HSE run on AuCrTe2 (R-3m), (10-10) surface, 10.3 Å film finished: largest single-site spin moment (m_max) = 3.981 Bohr magnetons
GGA-PBEsol run on americium(III) oxychloride (P4/nmm), (101) face, 10.2 Å thin film finished: largest single-site spin moment (m_max) = 5.323 Bohr magnetons
r²SCAN run on LiTl2TiCl6 (R-3), (10-10) face, 4.0 Å thin film finished: largest single-site spin moment (m_max) = 0.833 Bohr magnetons
r²SCAN run on chalcopyrite ZnGeP2 (I-42d), Nb substituting for Zn, 1 in 8 finished: largest single-site spin moment (m_max) = 0.615 Bohr magnetons
HSE run on Ba2LaRuO6 (P-1) (remark: not the ground state; doubtful: differences from other cells or methods may come from unequal k-meshes, smearings or other settings) finished: largest single-site spin moment (m_max) = 1.885 Bohr magnetons [measured: ordered moment = 1.96 μB (powder, for Ru, neutron diffraction)]
GGA-PBEsol run on ScHfCoZn (P4mm) (remark: doubtful) finished: largest single-site spin moment (m_max) = 0.391 Bohr magnetons
GGA-PBEsol run on Cs2FeH4 (I4/mmm) finished: largest single-site spin moment (m_max) = 1.944 Bohr magnetons
HISS run on BaRuPtO6 (P312) finished: largest single-site spin moment (m_max) = 1.724 Bohr magnetons
r²SCAN+rVV10 run on LaBi3Fe4O12 (Pm) finished: largest single-site spin moment (m_max) = 4.071 Bohr magnetons
LDA run on KAgRuF6 (P312) finished: largest single-site spin moment (m_max) = 1.474 Bohr magnetons
r²SCAN run on RbLiSnF6 (P312), neutral hydrogen in an interstitial position, 27 atoms per supercell (remark: doubtful: two programs disagree under PBEsol) finished: largest single-site spin moment (m_max) = 0.158 Bohr magnetons
optB88-vdW+U run on LiFeCl4 (I-4) finished: largest single-site spin moment (m_max) = 4.026 Bohr magnetons
BEEF-vdW run on MgVO3 (Cmcm) finished: largest single-site spin moment (m_max) = 0.998 Bohr magnetons
BEEF-vdW run on GdBiO4 (P21/c) finished: largest single-site spin moment (m_max) = 6.757 Bohr magnetons
GGA-PBEsol run on Eu2CN2Cl2 (C2/m), (100) face, 9.4 Å thin film finished: largest single-site spin moment (m_max) = 6.750 Bohr magnetons
GGA-PBEsol run on O3-lithium chromite (remark: not the ground state) finished: largest single-site spin moment (m_max) = 2.394 Bohr magnetons [measured: ordered moment = 2.68 μB (for Cr, neutron diffraction)]